DFT results

Within MACE-MPA-0 (machine-learned potential), Zn7Cd (Fm-3m, no. 225) is found to have a formation energy from the elements of 0.06 eV per atom. Ba3Al2Se6 (I4/mmm) was studied in r²SCAN, where its formation energy from the elements equals -1.72 eV per atom. PtCo3Ni (R3m) was studied in GGA-PBEsol, where its isotropic aggregate V_S equals 3.078 km/s and its θ_D from elastic constants equals 450.9 K. Within TASK, ScHgCsCl6 (P312, no. 149) is found to have a calculated energy gap of 3.62 eV. Co2AlSi2 (P-3m1) (+3.38% shear strain between [1-100] and [11-20]) was studied in LAK, where its calculated energy gap equals 0.00 eV. Within DFT-LDA, Zn3Cd2Mg3O8 (Cm, no. 8) is found to have a CBM effective mass of 0.18 m0. FeCu2 (Fmmm) (+0.75% biaxial strain in the (001) plane) was studied in GGA-PBEsol (remark: not the ground state), where its magnetic moment per atom equals 0.00 μB/atom. Within HSE, Ga4CdSb4S (R3m, no. 160) (under uniaxial strain of +0.8% in the [11-20] direction) is found to have a unit cell dimension a of 4.314 Å, a c-axis length of 52.56 Å, a crystallographic density D_x of 5.325 g/cm3, an average distance from each atom to its closest neighbor of 2.580 Å, a minimum first-shell distance around Ga of 2.319 Å and a longest Ga bond length in the first coordination shell of 2.666 Å. Within HSE, Al5Rh4Ti (P4/mmm, no. 123) (biaxially strained by -2.25% in the (001) plane) is found to have a calculated energy gap of 0.00 eV. Within LAK, orthorhombic WP (under uniaxial strain of +1.5% in the [010] direction) is found to have an electronic DOS in a window of about ±0.2 eV centered on the Fermi energy of 0.354 states/eV per atom. Within optPBE-vdW, Al2ZnGeN4 (I-42m, no. 121) is found to have a polycrystalline shear modulus in the Voigt-Reuss-Hill approximation of 107.9 GPa, an aggregate Young's modulus Y (VRH) of 269.3 GPa, an elastic constant C11 of 264.8 GPa, an elastic constant C12 of 132.6 GPa and an elastic constant C13 of 137.8 GPa. Within GGA-PBEsol, TlCs2Cl5 (I4mm, no. 107) (under uniaxial strain of +0.75% in the [110] direction) is found to have a mean atomic volume of 35.7 Å³/atom. Measurements on unstrained TlCs2Cl5 (Pnma) find a volume of 32.49 Å³/atom (diffraction). ScLuCs2Se4 (R-3m, no. 166) was studied in SevenNet-0 (machine-learned potential), where its mean atomic volume equals 31.0 Å³/atom. Within r2SCAN+rVV10, VZrPtTe6 (Cm, no. 8) (remark: doubtful) is found to have an electronic DOS in a window of about ±0.2 eV centered on the Fermi energy of 0.422 states/eV per atom and a DOS spin polarization near E_F of 41.23 %. Within DFT-LDA, SnHgK2Se4 (I-42m, no. 121) (remark: doubtful) is found to have a CBM effective mass of 0.34 m0. Sn3Pb3S2Se4 (P-3m1, no. 164) was studied in r²SCAN, where its elastic constant C44 equals 46.60 GPa, its ν (Hill average) equals 0.260, its aggregate compressional wave velocity V_P equals 3.715 km/s, its isotropic aggregate V_S equals 2.117 km/s and its θ_D from elastic constants equals 232.2 K. ZnCdPb2Se4 (Pm, no. 6) was studied in rMS-RPBEl (remark: doubtful: it includes the strain energy of another functional's geometry), where its formation energy from the elements equals -0.44 eV per atom. Within SevenNet-l3i5 (machine-learned potential), InCuBe2Te4 (I-42m, no. 121) is found to have a formation energy from the elements of -0.29 eV per atom. Within r²SCAN, Co2VHf3Ge3 (Amm2, no. 38) is found to have a calculated energy gap of 0.00 eV. Cu2Ti4W2Ta (C2/m, no. 12) was studied in MACE-MPA-0 (machine-learned potential), where its bulk modulus K equals 150 GPa. Within PET-OMat-S (machine-learned potential), BiAuRb2 (Cmcm, no. 63) is found to have a polycrystalline shear modulus in the Voigt-Reuss-Hill approximation of 6.27 GPa, an aggregate Young's modulus Y (VRH) of 16.44 GPa, a ν (Hill average) of 0.310, an aggregate compressional wave velocity V_P of 1.989 km/s, an isotropic aggregate V_S of 1.043 km/s and a θ_D from elastic constants of 100.3 K. Within HISS+SOC, Li2HfF6 (P-31m) (at 3 GPa) is found to have a calculated direct gap E_g,dir of 11.24 eV. CdMgS2 (P-3m1, no. 164) was studied in r²SCAN, where its mean atomic volume equals 19.2 Å³/atom. FeMnSi4 (P4/mmm, no. 123) was studied in MACE-MPA-0 (machine-learned potential), where its formation energy from the elements equals -0.37 eV per atom. InPt2Cr (P4/mmm, no. 123) (biaxially strained by +1.2% in the (001) plane) was studied in r²SCAN, where its mean atomic volume equals 16.4 Å³/atom. Within r²SCAN, Zn2PAs3 (Cmc21, no. 36) is found to have a crystallographic density D_x of 4.958 g/cm3, an average distance from each atom to its closest neighbor of 2.345 Å, a unit cell dimension a of 11.78 Å, a b lattice parameter of 6.795 Å, a c-axis length of 6.471 Å and an average distance from the As site to the atoms in its nearest-neighbour shell of 2.332 Å. Within r²SCAN, Na3AlF6 (I4/mmm) (at 15 GPa) is found to have a mean atomic volume of 11.5 Å³/atom. In experiments on Na3AlF6 (P21/c) at ambient pressure, the volume is 11.72 Å³/atom (diffraction). Within PET-OMat-S (machine-learned potential), Ag4Cu4Ir (I4/mmm, no. 139) is found to have a softest optical mode frequency at q = 0 (negative if unstable) of 69.60 cm^-1. HfTe (P4/nmm, no. 129) was studied in HSE06+D3(BJ) (remark: doubtful: it relaxed to a cell whose proportions differ from the given one's by over 8%), where its electronic DOS in a window of about ±0.2 eV centered on the Fermi energy equals 0.348 states/eV per atom and its mean Fermi speed equals 3.429 10⁵ m/s. Within r²SCAN, ordered inverse spinel TiZn2O4 (biaxially strained by -0.75% in the (001) plane) is found to have a calculated direct gap E_g,dir of 2.742 eV. As measured, unstrained TiZn2O4 (cubic inverse spinel, Fd-3m) has an optical gap of 3.44 eV (direct Tauc plot, phase assigned within multiphase powder, diffuse reflectance Tauc plot). SnGeO4 (I-4m2, no. 119) was studied in SevenNet-l3i5+D3(BJ) (machine-learned potential), where its bulk modulus K equals 154 GPa. Within r2SCAN+SOC, Ti5HfC4 (P3m1, no. 156) (under 4 GPa) is found to have an electronic DOS in a window of about ±0.2 eV centered on the Fermi energy of 0.294 states/eV per atom.